chalcopyrite copper aluminum sulfide; DFT-PBE (remark: without LO-TO splitting); highest zone-center phonon frequency 422 cm⁻¹ [experiment: highest zone-centre phonon 446 cm⁻¹ (single crystal, 300 K, Raman scattering)]
IrCu (space group P-6m2), +1.5% biaxial strain in the (0001) plane; DFT-PBE (remark: without LO-TO splitting); highest zone-center phonon frequency 247 cm⁻¹